First-principles data

HfSiO4 (P21) by DFT-PBEsol -> V/N 9.8 A^3/atom [experiment: HfSiO4 (I41/amd): volume 10.73 Å³/atom (diffraction)]
NbO5Ta (Pm) by MACE-MPA-0 (machine-learned potential) (remark: doubtful) -> V/N 14.3 A^3/atom
Ag2MgSiTe4 (Fmm2) by DFT-PBEsol -> V/N 30.4 A^3/atom
WBiI (P-6m2) by rev-vdW-DF2 -> V/N 25.5 A^3/atom
cubic perovskite BTO, -1.5% [111] uniaxial strain by DFT (LDA) -> V/N 12.2 A^3/atom [experiment: unstrained BaTiO3 (Pm-3m): volume 13.14 Å³/atom (298 K, diffraction)]
SiSn (C2/c), -0.5% (001) biaxial strain by DFT-PBE -> V/N 27.3 A^3/atom
HgMg2O4Zn (P4/mmm) by MACE-MPA-0 (machine-learned potential) -> V/N 11.5 A^3/atom
C14 ZrMn2 (P63/mmc) by DFT-PBEsol -> V/N 13.8 A^3/atom
rock-salt GaN (Fm-3m), -1.5% biaxial strain in the (001) plane by SevenNet-0+D3(BJ) (machine-learned potential) -> V/N 9.5 A^3/atom [experiment: unstrained GaN (P63mc): volume 11.52 Å³/atom (diffraction)]
Ag2AuCu3Sn2 (Pm) by CHGNet 0.3.0 (machine-learned potential) (remark: doubtful: it relaxed to a cell whose proportions differ from the given one's by over 8%) -> V/N 17.3 A^3/atom
PbSiTaZr (Pmmm), 12 GPa by PET-OMAD-S (machine-learned potential) -> V/N 17.9 A^3/atom
Co2Hf (Fd-3m) by MACE-MPA-0 (machine-learned potential) -> V/N 13.6 A^3/atom [experiment: volume 13.68 Å³/atom (diffraction)]
stannite-type CZTSe, -1.6% [100] uniaxial strain by PET-MAD-S 1.6+D3(BJ) (machine-learned potential) -> V/N 22.7 A^3/atom [experiment: unstrained Cu2ZnSnSe4 (I-42m): volume 22.93 Å³/atom (diffraction)]
cadmium pyrophosphate (C2/m), 3 GPa by DFT-PBE -> V/N 12.7 A^3/atom [experiment: Cd2P2O7 (P-1) at ambient pressure: volume 12.12 Å³/atom (292 K, diffraction)]
CoNiSi2 (P4/mmm) by DFT (LDA) -> V/N 10.4 A^3/atom
Ga8SSe7 (P3m1) by PBE+D3(BJ) -> V/N 24.0 A^3/atom
SeTe3W2 (P3m1), 1.5 GPa by DFT (LDA) -> V/N 22.0 A^3/atom
half-Heusler BiLiMg by MACE-MPA-0 (machine-learned potential) -> V/N 26.4 A^3/atom
Cd3SSe2 (R3), +2% (0001) biaxial strain by DFT-PBEsol -> V/N 27.6 A^3/atom
CoNiSi4 (Fd-3m) by GFN1-xTB (tight binding) -> V/N 14.2 A^3/atom
AgIn (R-3m) by r2SCAN+rVV10 -> V/N 20.3 A^3/atom
W3TiSe5Te3 (P3m1) by DFT (LDA) -> V/N 21.6 A^3/atom
K2NbO6Sb (P4/mmm) by PW91 -> V/N 13.0 A^3/atom
NbO4Ta (I41md) by DFT-PBEsol -> V/N 11.7 A^3/atom
C14 Mn2Nb, -1.5% [11-20] uniaxial strain by DFT-PBE -> V/N 13.1 A^3/atom
Fe2TlP (Pnma) by DFT-PBE -> V/N 15.2 A^3/atom
tetradymite-type Sb2SeTe2 (R-3m), +1% biaxial strain in the (0001) plane by MACE-MPA-0+D3(BJ) (machine-learned potential) -> V/N 30.0 A^3/atom [experiment: unstrained Sb2SeTe2 (R-3m): volume 30.32 Å³/atom (302 K, diffraction)]
In4PSb3 (P-43m) by optB88-vdW -> V/N 34.0 A^3/atom
C2SiZr (R3m) by MACE-MPA-0+D3(BJ) (machine-learned potential) -> V/N 13.1 A^3/atom
2H-tungsten telluride (P63/mmc) by r2SCAN+rVV10 -> V/N 25.8 A^3/atom
nitratine (sodium nitrate) by DFT (LDA) -> V/N 11.4 A^3/atom [experiment: volume 12.50 Å³/atom (diffraction)]
MoNiP2 (P63/mmc), +2.4% [0001] uniaxial strain by DFT (LDA) -> V/N 13.0 A^3/atom